DFT results

Task: estimate the HSEsol result for AlCuRuIr in F4̄3m.
Answer: density of states within about 0.2 eV of the Fermi energy 0.903 states/eV per atom and mean Fermi velocity ⟨vF⟩ 4.282 10⁵ m/s

Q: What does HSE06+D3(BJ) give for silver(II) hexafluoroantimonate in P1̄?
A: The formation enthalpy is -2.03 eV atom⁻¹.

Q: What does PET-OMat-S (machine-learned potential) give for NiV₂Si₂ in Immm?
A: The cell volume per atom is 12.7 Å³ per atom.

Task: estimate the r2SCAN+SOC result for Ca3Sn in Pm-3m (remark: doubtful).
Answer: mean Fermi velocity ⟨vF⟩ 1.734 10⁵ m/s

Task: estimate the HSE06+D3(BJ) result for vanadium(IV) sulfide in R3m (-3.6% strain along the [11̄00] axis, no transverse cell relaxation).
Answer: net magnetization 0.33 μ_B/atom

Q: What does PBEsol+D3(BJ) give for ordered Sr₀.₅Ca₀.₅O in R3̄m?
A: The electron effective mass m* is 0.53 m_0.

Q: What does MACE-MPA-0 (machine-learned potential) give for NiAgRu₂ in P4mm?
A: The polycrystalline shear modulus in the Voigt-Reuss-Hill approximation is 77.96 GPa, the VRH Young's modulus is 200.9 GPa, the stiffness matrix element C11 is 313.8 GPa, the stiffness matrix element C12 is 71.70 GPa, the stiffness matrix element C13 is 115.9 GPa and the stiffness matrix element C33 is 202.4 GPa.

Q: What does PET-OMAD-S (machine-learned potential) give for PbGaSc₃ in Pm3̄m?
A: The cell volume per atom is 25.0 Å³ per atom.

Q: What does DD-r2SCANH give for cubic potassium metatantalate (ε_[111] = -2%, uniaxial)?
A: The calculated band-gap energy is 4.14 eV.
Experimentally, KTaO3 (Pm-3m) has a band gap of 3.6 eV (n-type).

Q: What does DFT-HSE06 give for Al₄Re₃MnY₂C₂ in Fmmm (remark: doubtful)?
A: The calculated band-gap energy is 0.00 eV.

Q: What does r2SCAN+rVV10 give for GeSb₂Se₄ in R3̄m (external pressure of 1 GPa) (remark: without LO-TO splitting)?
A: The top zone-centre optical mode is 213 1/cm.

Q: What does r2SCAN0 give for VAlGaInAs₄ in Pm (remark: doubtful: the step to a band edge, which was taken from another method's bands, may not hold here)?
A: The calculated band-gap energy is 2.08 eV.

Task: estimate the DFT-r2SCAN result for Ag₂Mn in P4/nmm (remark: not the ground state).
Answer: density of states within about 0.2 eV of the Fermi energy 0.513 states/eV per atom, polycrystalline shear modulus in the Voigt-Reuss-Hill approximation 33.92 GPa, VRH Young's modulus 87.45 GPa, stiffness matrix element C11 151.7 GPa, stiffness matrix element C12 26.79 GPa and stiffness matrix element C13 51.57 GPa

Q: What does DFT-HSE06 give for Al₂InPAs₂ in I4̄m2 (-3% strain along the [110] axis, no transverse cell relaxation)?
A: The calculated direct gap Eg,dir is 2.064 eV.

Q: What does HSE06+D3(BJ) give for ZnN₆ in P2₁/c (biaxially strained by +0.5% in the (100) plane)?
A: The calculated direct gap Eg,dir is 5.343 eV.

Task: estimate the r2SCAN+SOC result for Pt₂ZrGe₃ in Pm.
Answer: calculated band-gap energy 0.00 eV

Task: estimate the PBEsol0 result for Zr2N2O in C2/m.
Answer: cell volume per atom 14.3 Å³ per atom

Q: What does optB86b-vdW give for LaO2 in C2/m?
A: The calculated band-gap energy is 3.39 eV.

Task: estimate the DFT-PBEsol result for CaLu2O4 in Cmcm (remark: without LO-TO splitting).
Answer: top zone-centre optical mode 612 1/cm

Task: estimate the DFT-r2SCAN result for Pd2NiIn4 in R-3m (on the lattice of Pd2NiSn4) (remark: without LO-TO splitting).
Answer: top zone-centre optical mode 212 1/cm

Q: What does DFT-PBEsol give for LiPN₂ in I4̄2d?
A: The lattice parameter a is 4.533 angstrom, the unit cell dimension c is 7.259 angstrom, the density is 2.936 g/cm3 and the nearest-neighbor distance averaged over all atoms is 1.754 angstrom.
As measured, it has a = 4.575, c = 7.118 Å.

Q: What does PET-OMat-S (machine-learned potential) give for AlCdAsSe in R3m (biaxially strained by -3% in the (0001) plane)?
A: The energy relative to the unstrained structure is 16.45 meV atom⁻¹ and the avg. in-plane stress (+ = tension) is -3.492 GPa.

Q: What does PET-OMAD-S (machine-learned potential) give for α-trisilicon tetranitride in P31c?
A: The formation enthalpy is -1.26 eV atom⁻¹.
In experiments on Si3N4 (P31c), the formation enthalpy is -828.7 kJ/mol (powder, 298.15 K, fluorine combustion calorimetry).

Task: estimate the DFT-r2SCAN result for Ba2ScBiO6 in R-3 (+1% biaxial strain in the (0001) plane) (remark: doubtful).
Answer: energy relative to the unstrained structure 2.225 meV atom⁻¹ and avg. in-plane stress (+ = tension) 2.697 GPa